* Cr3Al2CuSe8 (R3m): r²SCAN volume 20.7 Å³ per atom
* Sr3CaMn2O8 (P4mm): r²SCAN+U volume 12.5 Å³ per atom
* Fe(C4H4N8)(SCN)2·2H2O (P-1): r²SCAN+rVV10 volume 10.9 Å³ per atom [experiment: volume 11.85 Å³/atom (173 K, diffraction)]
* ScTeO3F (Pnna): r²SCAN volume 14.8 Å³ per atom [experiment: volume 14.60 Å³/atom (293 K, diffraction)]
* Sr3Si2P4 (C2/c): r²SCAN+rVV10 volume 24.8 Å³ per atom
* MgZnSe2 (P3m1): r²SCAN+rVV10 volume 24.2 Å³ per atom
* Al4CdSb4S (R3m): r²SCAN+rVV10 volume 28.4 Å³ per atom
* V2LiO5 (Cmc21): r²SCAN+U volume 12.5 Å³ per atom [experiment: V2LiO5 (Cmcm): volume 12.53 Å³/atom (diffraction)]
* SnV2O6 (C2/m): r²SCAN volume 11.1 Å³ per atom
* PdNiAg2O4 (P2/m): r²SCAN+U volume 12.5 Å³ per atom
* CuDy2RbSe4 (Cmcm): r²SCAN+rVV10 volume 25.7 Å³ per atom [experiment: volume 25.94 Å³/atom (diffraction)]
* ScZnAg2F7 (Imm2): r²SCAN volume 14.0 Å³ per atom